DFT results

compound & symmetry & system & method & result & lab value \\
\hline
tetragonal ScV2Al4 & I4/mmm & - & r2SCAN & volume 15.9 Å³/atom & - \\
rhombohedral AlZrO2N & R3m & - & r2SCAN & volume 11.2 Å³/atom & - \\
tetragonal Sr5Cr4O9 & I-4m2 & - & r2SCAN & calculated band gap 0.60 eV & - \\
tetragonal potassium gallium hydride & I41/amd & - & HSE06 & calculated band gap 5.26 eV & - \\
baddeleyite-type TiO2 & P21/c & - & r2SCAN+rVV10 & bulk modulus K 201 GPa & bulk modulus = 290 GPa (powder, high-pressure X-ray diffraction) \\
tetragonal ScRhGa5 & P4/mmm & - & r2SCAN & formation energy per atom -0.58 eV/atom & - \\
orthorhombic Hf3BN & Cmcm & - & r2SCAN & formation energy per atom -1.10 eV/atom & - \\
rhombohedral chromium(II) oxide & R-3m & - & r2SCAN+U & formation energy per atom -1.85 eV/atom & - \\
cubic Fe2TcGa & Fm-3m & - & r2SCAN & volume 13.0 Å³/atom & - \\
germanium-II & - & - & r2SCAN & volume 18.7 Å³/atom & Ge (Fd-3m): volume = 22.63 Å³/atom (diffraction) \\
cubic Al4AsP3 & P-43m & - & HSEsol & calculated minimum direct band gap 1.85 eV; mass density 2.75 g cm⁻³; energy above the lowest-energy combination of other phases 5 meV atom⁻¹ & - \\
Hf2NbO5N & Pc & - & HSE06 & calculated band gap 3.99 eV & - \\
orthorhombic Li2SiAs2 & Pna21 & - & r2SCAN & mass density 3.44 g cm⁻³; energy above the lowest-energy combination of other phases -27 meV atom⁻¹; E_coh 3.23 eV/atom & - \\
Li(NH3)I & Cmc21 & - & optB86b-vdW & exfoliation energy per unit area 17.7 meV/Å²; monolayer ionization potential 5.30 eV; areal magnetization of an isolated monolayer 0 μB per nm²; calculated offset of the lowest direct gap above the band gap Eg in a free-standing single layer 0.00 eV; calculated ΔEg (free-standing 1L − bulk) -0.37 eV & - \\
cubic La3Pd3Bi4 & I-43d & - & PBE & total magnetic moment per atom 0.00 μB per atom & - \\
1144-type KCaFe4As4 & - & - & r2SCAN & largest atom-resolved magnetic moment 2.85 μB; net magnetization 0.00 T; absolute value of the spin polarization at EF 0.0 %; energy change from FM to the most stable non-FM ordering -162 meV per magnetic atom & - \\
alpha-NaAlO2 & R-3m & - & PBE0 & formation energy per atom -2.64 eV/atom & NaAlO2 (Pna21): formation enthalpy = -1133 kJ/mol (298 K) \\
orthorhombic CsTaS3 & Pnma & - & r2SCAN+rVV10 & shear modulus 9 GPa; modulus of elasticity 23 GPa & - \\
rhombohedral CoZrBr6 & R3 & - & r2SCAN+U & volume 31.1 Å³/atom & - \\
LaLuAl2O6 & Pmc21 & - & r2SCAN & volume 10.5 Å³/atom & - \\
tetragonal Ni10H & P4/m & - & r2SCAN & mass density 9.10 g cm⁻³; energy above the lowest-energy combination of other phases 22 meV atom⁻¹; E_coh 4.42 eV/atom; DOS(EF) 1.24 per eV per atom & - \\
TiCrGe & P-62m & no spin & r2SCAN & formation energy per atom -0.29 eV/atom & - \\
2H delafossite cuprous ferrite & - & - & r2SCAN+U & calculated band gap 0.93 eV & CuFeO2 (R-3m): band gap = 1.15 eV (optical) \\
tetragonal Rb2HfOF4 & P4/mmm & - & r2SCAN & total magnetic moment per atom 0.00 μB per atom & - \\
chalcopyrite AgInS2 & I-42d & - & TASK & calculated TASK band gap indirectness (E_dir − Eg) 0.00 eV & - \\
cubic GdMg3 & Fm-3m & - & r2SCAN+rVV10 & formation energy per atom -0.10 eV/atom & - \\
fluorite-type AuIn2 & - & - & PBEsol & volume 23.3 Å³/atom & volume = 22.91 Å³/atom (diffraction) \\
hexagonal V5Sn3Sb & P63/mcm & - & PBEsol & mass density 8.02 g cm⁻³; DOS(EF) 1.21 per eV per atom & - \\
skutterudite cobalt triarsenide & - & - & HSE06 & calculated band gap 0.63 eV & band gap = 0.18 eV (skutterudite, polycrystal, hot-pressed, thermal gap from resistivity) \\
trigonal NbIn8S & P-3m1 & - & r2SCAN & mass density 7.02 g cm⁻³; E_coh 3.02 eV/atom; DOS(EF) 0.447 per eV per atom & - \\
tetragonal HfIr2Pt & P4/mmm & - & PBE & total magnetic moment per atom 0.00 μB per atom & - \\
Cu2ZnO3 & F222 & - & r2SCAN+rVV10 & energy change from FM to the most stable non-FM ordering -26 meV per magnetic atom & - \\